With HSE06+D3, we obtain for CsI₅La₂ [No. 140] a V/N of 37.0 Å³/atom.
With HSE06, we obtain for CoF₃He [No. 140] a magnetization M of 0.00 μB per atom.
With r2SCAN+rVV10, we obtain for LiNaS [No. 215] a density ρ of 1.81 g/cm3, a formation energy ΔE_cp relative to the most competing phases of 60 meV atom⁻¹ and a cohesion energy of 3.29 eV/atom.
With r²SCAN, we obtain for Li₂Pt₂U [No. 139] a V/N of 17.3 Å³/atom.
With r2SCANh, we obtain for NiAs-type baria [No. 194] a magnetization M of 0.00 μB per atom.
With PBEsol+DMFT at 600 K with a fixed double counting, we obtain for Fe₂Ge₂Sc [No. 139] (double counting: fixed, kelvin: 600) a relative DMFT spectral weight of the magnetic ions at the poorer gap edge (taken as 0 for no gap or a gap set by a wide band) of 0.0 %.
Calculations on ClO₂PbSb [No. 63] with r²SCAN yield a V/N of 19.0 Å³/atom. In experiments on it, the volume is 18.69 Å³/atom (diffraction).
Calculations on Th2Zn17-type Co₁₇Gd₂ with r²SCAN yield a largest atomic magnetic moment of 7.31 μ_B, a saturation magnetic polarisation J_s of 0.69 T, an abs((N_↑ − N_↓)/(N_↑ + N_↓)) at E_F of 68 % and an energy of the lowest non-ferromagnetic order relative to the ferromagnetic state of -36 meV per magnetic atom. Experiment gives Co17Gd2 (R-3m) a saturation magnetisation of 0.73 T (Th2Zn17 type, 298 K).
Calculations on SrZn2Ge2 [I4/mmm] with r²SCAN yield a magnetization M of 0.00 μB per atom.
Calculations on BaBrSb [No. 62] with vdW-DF3-opt2 yield a magnetization M of 0.00 μB per atom.
With r²SCAN, we obtain for Al₄GdLu [No. 216] a G-modulus of 69 GPa and an elastic modulus of 164 GPa.
Calculations on Sr3PbNiO6 [R-3c] with r2SCAN+U yield a largest atomic magnetic moment of 1.66 μ_B, a saturation magnetic polarisation J_s of 0.00 T and an energy of the lowest non-ferromagnetic order relative to the ferromagnetic state of -1 meV per magnetic atom.
Calculations on Ag₂S (silver(I) sulfide) [No. 63] with r2SCAN+rVV10 yield a calculated band gap of 1.06 eV. When Ag2S (P21/c) is measured, the band gap is 1.1 eV (approximate).
Calculations on BCoMn [No. 189] with r²SCAN yield a density ρ of 7.41 g/cm3, a formation energy ΔE_cp relative to the most competing phases of 5 meV atom⁻¹, a cohesion energy of 5.09 eV/atom and an electronic DOS g(E_F) of 0.33 per eV per atom.
Calculations on Br₆Ga₂Hf [No. 162] with HSE06 yield a calculated lowest direct bandgap of 3.01 eV.
With r²SCAN, we obtain for LiNbO₄Sr [No. 82] a formation enthalpy of -2.91 eV/atom.
Calculations on rocksaline MgMoN₂ with r²SCAN yield a density ρ of 6.38 g/cm3, a formation energy ΔE_cp relative to the most competing phases of -217 meV atom⁻¹ and a cohesion energy of 5.30 eV/atom.
Calculations on Au₃Ca₄Pd₂Pt₃ [No. 12] with r²SCAN yield a magnetization M of 0.00 μB per atom.
Calculations on Fe₂PdRh [No. 139] with r²SCAN yield a G-modulus of 67 GPa and an elastic modulus of 181 GPa.
With r²SCAN, we obtain for MnNbNi₂ [No. 225] a magnetization M of 1.32 μB per atom.
With a study of an altermagnet's splitting in HSE06 (with r2SCAN+rVV10's k-mesh correction), we obtain for HKMnO [No. 9] an average altermagnetic spin splitting (HSE06) of 0.095 eV.
With HSE06, we obtain for RbCuTe [P63/mmc] a calculated lowest direct bandgap of 1.59 eV.
Calculations on TmCrTeO6 [P-31c] with r2SCAN+rVV10 (remark: 4f levels left out) yield a calculated lowest direct bandgap of 2.88 eV.
With r²SCAN, we obtain for H₆IrTeZr [No. 12] a V/N of 13.8 Å³/atom.